Computed values

compound, space group, system, theory, remark, result, lab value
Ta2Au3, Fmmm, -, hybrid DFT (HSE06), -, theoretical electronic band gap 0.00 eV, -
rhombohedral perovskite lanthanum cobaltite, -, -, r2SCAN+rVV10, -, formation energy from the elements -2.63 eV atom⁻¹, "formation enthalpy = -1232 kJ/mol (powder, 298.15 K, acid solution calorimetry)"
MoAgNi₂, "I4̄m2, no. 119", -, DFT (r2SCAN), -, ρ(300 K) 30.3 uOhm cm, -
Rh3Cu, P4/mmm, -, HSE03, -, density of states within about 0.2 eV of the Fermi energy 0.740 states/eV per atom, -
Ti₄RhPd, "P4/mmm, no. 123", ε_biax = -2% in the (001) plane, hybrid DFT (HSE06), -, theoretical electronic band gap 0.00 eV, -
Ta₃Au, "P4/mmm, no. 123", -, DFT-PBEsol, -, product of resistivity and electron mean free path in the ab plane 9.563 10⁻¹⁶ Ω m²; c-axis resistivity scaling figure of merit (ρ_0λ) 8.996 10⁻¹⁶ Ω m², -
cubic titanium carbide, -, +0.75% uniaxial strain parallel to [001], GFN1-xTB (tight binding), -, mean atomic volume 9.8 Å^3/atom, unstrained TiC (Fm-3m): volume = 10.13 Å³/atom (diffraction)
HfGe₃Si₂N₈, "R3m, no. 160", -, DFT-PBEsol, -, m_h* (harmonic average over directions) 0.669 m_0; arithmetic mean of the Voigt and Reuss shear moduli 121.2 GPa; Hill Young's modulus E_H 311.7 GPa; C11 433.6 GPa; C12 163.0 GPa, -
Hf₄AuSnN₂, "P6̄m2, no. 187", -, DFT (LDA), doubtful: it includes the strain energy of another functional's geometry, formation energy from the elements -1.30 eV atom⁻¹, -
Ga3AlN3Sb, Cm, +2.4% biaxial strain in the (001) plane, DFT-PBEsol, without LO-TO splitting, ω_max(Γ) 600 1/cm, -
RuRh2Al3, P4/mmm, -, PET-OMat-S (machine-learned potential), -, K_0 191 GPa, -
Ti4Ir3PtGe4, P-43m, -, DFT-PBEsol, -, mean atomic volume 17.1 Å^3/atom, -
rock-salt tin telluride, -, -1.5% uniaxial strain parallel to [001], DFT (LDA), -, E(ε) − E(0) 3.420 meV/atom; longitudinal stress in uniaxial tension (+) or compression (−) -2.479 GPa, -
CaPtAuIn, R3m, -, LDA (VWN), -, density of states within about 0.2 eV of the Fermi energy 0.443 states/eV per atom; Fermi velocity averaged over the Fermi surface 7.576 10⁵ m/s, -
TeSe₂, "R3̄m, no. 166", -, RPA@r2SCAN, -, formation energy from the elements 0.07 eV atom⁻¹, -
CaZn₃O₄, "Amm2, no. 38", -, DFT-PBEsol, doubtful, ε(0) 9.4, -
AgAlO2, P63/mmc, +3% uniaxial strain along [0001], HISS, -, theoretical electronic band gap 3.26 eV, unstrained AgAlO2 (Pna21): band gap = 2.95 eV (powder)
PbS2, Pa-3, -, rev-vdW-DF2, -, theoretical electronic band gap 0.83 eV, -
Mo₂P₃, "P6̄m2, no. 187", ε_biax = +0.75% in the (0001) plane, DFT (r2SCAN), -, strain along the (0001) plane normal -0.412 %, -
CsLiS2, Imm2, -, DFT-PBEsol, -, mean atomic volume 35.2 Å^3/atom, -
Zr₂InN MAX phase, -, "ε_biax = +1.5% in the (0001) plane, all other strains zero", PET-OMat-S (machine-learned potential), without LO-TO splitting, ω_max(Γ) 470 1/cm, -
LuTaN2, P63/mmc, -, MACE-MPA-0 (machine-learned potential), without LO-TO splitting, ω_max(Γ) 675 1/cm, -
Sc₄PSe₃, "Pm3̄m, no. 221", ε_biax = +2% in the (111) plane, DFT-PBEsol, -, E(ε) − E(0) 6.859 meV/atom; average in-plane stress (σ_xx + σ_yy)/2 (tensile > 0) 2.820 GPa, -
AuNiTe₂, "R3̄m, no. 166", -, PBEsol+DMFT, -, theoretical electronic band gap 0.00 eV, -